DFT results

crystal; space group; case; experiment; method; remark; result
high-temperature clinoenstatite (magnesium metasilicate); C2/c; +2% [001] uniaxial strain; unstrained MgSiO3 (enstatite, Pbca): band gap = 8.8 eV (300 K, normal-incidence specular reflectance); PBE; -; calculated bandgap 4.46 eV
cadmoselite (cadmium(II) selenide); -; (112̄0) plane strained biaxially by +1.6%; -; r2SCAN; -; lowest optical-branch frequency at the BZ center (negative for an imaginary mode) 35.06 cm^-1
GeS (germanium(II) sulfide); R3m; (0001) plane strained biaxially by -2%; -; rev-vdW-DF2; -; "energy difference ΔE with respect to the unstrained lattice 5.479 meV atom⁻¹; mean in-plane normal stress in the tension-positive convention -2.082 GPa"
InAlAsP; Pmn2₁; -; -; PBEsol; -; B0 70 GPa
LuScTa2O8; Cm; -3% uniaxial strain along [100]; -; r2SCAN; -; atomic volume 14.1 Å³/atom
ScInO3; P63/mmc; -3% biaxial strain in the (10-10) plane; -; PBEsol; -; "c-axis lattice parameter 12.16 angstrom; crystallographic density Dx 5.565 g/cm^3; mean nearest-neighbor separation 2.053 angstrom; shortest In–neighbor distance in the first coordination shell 2.184 angstrom; longest In–neighbour distance in the first coordination sphere 2.263 angstrom; εzz (z normal to the (101̄0) plane) 3.097 %"
Hf₃Nb₂Te₁₀; P3̄m1; -; -; LDA; doubtful: it includes the strain energy of another functional's geometry; formation enthalpy -0.65 eV/atom
α-anhydrous magnesium chloride; R3̄m; -; volume = 21.88 Å³/atom (diffraction); PBE+D3(BJ); -; atomic volume 22.2 Å³/atom
BaCaTi₂O₆; Fm3̄m; (111) plane strained biaxially by +1.5%; -; vdW-DF-cx; -; calculated minimum direct band gap 1.689 eV
TiCoNiSi6; P3m1; +2% uniaxial strain along [1-100]; -; r2SCAN; doubtful: the average over energy may be far from the value at the Fermi level itself, and can even change the other way; density of states N(E) averaged over approximately EF ± 0.2 eV 0.229 states/eV per atom
NiAg₂In; P3m1; 6 GPa; -; PBE; -; "density of states N(E) averaged over approximately EF ± 0.2 eV 0.510 states/eV per atom; Fermi-surface average of vF 5.633 10⁵ m/s"
matlockite-type bismuth(III) oxychloride; -; -; volume = 18.59 Å³/atom (diffraction); r²SCAN+D4; -; atomic volume 18.7 Å³/atom